Simulation summary

[r2SCAN+U] Ni2MnGeO6 (space group No. 148): density = 5.93 g/cm³, energy above competing phases = 12 meV/atom
[r2SCAN+rVV10] Ga3CrTe6 (space group Cm): net magnetic moment = 0.30 μB per atom
[r2SCAN] tellurium(VI) oxide(11-20) surface (space group No. 167): surface energy = 1.40 J/m²
[the RPA on the volume (on r2SCAN's orbitals)] MgAlON (space group Pca21): volume by the RPA = 11.20 Å³ per atom
[PBEsol+DMFT at 600 K] Zn3V2N5 (space group No. 36), double counting: following, bands: pbesol, kelvin: 600: magnetic ions' share of the states at the poorer edge of the gap by DMFT, taken as 0 if there is no gap or a wide band sets it = 0.00 %
[r2SCAN+rVV10] TaCo2As3 (space group No. 63): volume = 14.4 Å³ per atom
[r2SCAN] U4Co3Ni (space group P-4m2): density = 16.48 g/cm³, energy above competing phases = -51 meV/atom, cohesive energy = 5.31 eV/atom, states at Fermi level = 0.64 per eV per atom
[r2SCAN] InSi3N5 (space group No. 4): formation energy = -0.92 eV per atom
[r2SCAN+U+rVV10] MoBr3 (space group P63/mcm): density = 4.66 g/cm³, energy above competing phases = 31 meV/atom [experimental value: density = 4.89 g/cm³ (hexagonal, 298 K)]
[r2SCAN] rhenium diboride (space group No. 166): volume = 9.1 Å³ per atom [experimental value: ReB2 (P63/mmc): volume = 9.08 Å³/atom (diffraction)]
[r2SCAN+rVV10] GeBi (space group No. 164): shear modulus = 20.3 GPa, Young's modulus = 51.3 GPa
[r2SCAN+U] CoGaNbO6 (space group C2): formation energy = -1.89 eV per atom